DFT results

Calculations on SrMg$_{2}$Ir$_{4}$Si$_{4}$ (No. 121) (-3% strain applied along the [100] axis) with DFT (r2SCAN) yield a mean atomic volume of 18 A^3/atom. Calculations on SiO$_{2}$ (No. 230) (ε$_{biax}$ = +1.5% in the (111) plane) with non-SCC DFTB (tight binding) yield a mean atomic volume of 17 A^3/atom. Experimentally, unstrained SiO2 (P3121) has a volume of 12.58 Å³/atom (diffraction). Calculations on Ba$_{2}$Mn$_{2}$Rh$_{2}$As$_{3}$P (No. 5) (at a pressure of 1.5 GPa) with DFT (r2SCAN) yield a mean atomic volume of 20 A^3/atom. Calculations on Pb$_{3}$HgS$_{4}$ (No. 215) with r2SCAN-L yield a mean atomic volume of 33 A^3/atom. With r2SCAN+D3(BJ), we obtain for C$_{4}$H$_{5}$N$_{3}$O$_{2}$ (No. 1) a mean atomic volume of 9 A^3/atom. In the lab, it shows a volume of 9.69 Å³/atom (105 K, diffraction). With EAM (force field), we obtain for WNi7 (P-6m2) (-3% uniaxial strain along [1-100]) a mean atomic volume of 12 A^3/atom. Calculations on Mo$_{2}$Cu$_{3}$Ni$_{3}$ (No. 187) with DFT (PBEsol) yield a mean atomic volume of 12 A^3/atom. Calculations on In$_{5}$GaP$_{4}$Sb$_{2}$ (No. 25) with DFT (r2SCAN) yield a mean atomic volume of 28 A^3/atom. With r2SCAN+D3(BJ), we obtain for C$_{2}$HgN$_{2}$Se$_{2}$ (No. 12) a mean atomic volume of 21 A^3/atom. Calculations on Cu$_{7}$Tl (No. 225) with DFT (r2SCAN) yield a mean atomic volume of 13 A^3/atom. With r2SCAN+rVV10, we obtain for C2N2Se (Cmce) (at 6 GPa) a mean atomic volume of 16 A^3/atom. Experiment gives C2N2Se (Pbca) at ambient pressure a volume of 20.38 Å³/atom (diffraction). Calculations on TiPt$_{7}$ (No. 187) with DFT (PBEsol) yield a mean atomic volume of 15 A^3/atom. With DFT (r2SCAN), we obtain for RbFeCl3 (Pm-3m) (uniaxial [001] strain of -0.75%) (remark: doubtful: the cell isn't fully relaxed) a mean atomic volume of 24 A^3/atom. Calculations on Pd$_{6}$CuAuIn$_{2}$ (No. 2) (ε$_{biax}$ = -0.8% in the (001) plane) with DFT (PBEsol) yield a mean atomic volume of 15 A^3/atom. Calculations on Sc$_{3}$As$_{2}$Se (No. 194) (+3% strain applied along the [0001] axis) with PET-OMat-S (machine-learned potential) yield a mean atomic volume of 21 A^3/atom. With SevenNet-0 (machine-learned potential), we obtain for Pt$_{2}$Cu$_{3}$Au$_{3}$ (No. 10) (P2/m chemical order, 67% hetero-pairs) a mean atomic volume of 15 A^3/atom. With DFT (PBEsol), we obtain for RhCo (Pm-3m) a mean atomic volume of 12 A^3/atom. Calculations on Ga$_{3}$Al$_{3}$P$_{4}$N$_{2}$ (No. 156) (ε$_{biax}$ = -1.2% in the (11$\bar{2}$0) plane) with PBE0 yield a mean atomic volume of 17 A^3/atom. With r2SCAN+D3(BJ)-ATM, we obtain for ScRuZn$_{5}$ (No. 123) a mean atomic volume of 16 A^3/atom. With DFT-LDA, we obtain for MgCdS$_{2}$ (No. 156) a mean atomic volume of 23 A^3/atom. With DFT (PBEsol), we obtain for LaCu$_{2}$Si (No. 63) a mean atomic volume of 18 A^3/atom. With MACE-MPA-0 (machine-learned potential), we obtain for HfZr$_{2}$CrC$_{4}$ (No. 12) a mean atomic volume of 12 A^3/atom. Calculations on CaBi$_{2}$SnO$_{6}$ (No. 187) with SevenNet-l3i5 (machine-learned potential) yield a mean atomic volume of 16 A^3/atom. Calculations on TiNi$_{3}$ (No. 59) (at a pressure of 15 GPa) with MEAM (force field) yield a mean atomic volume of 11 A^3/atom. When TiNi3 (P63/mmc) at ambient pressure is measured, the volume is 11.67 Å³/atom (diffraction).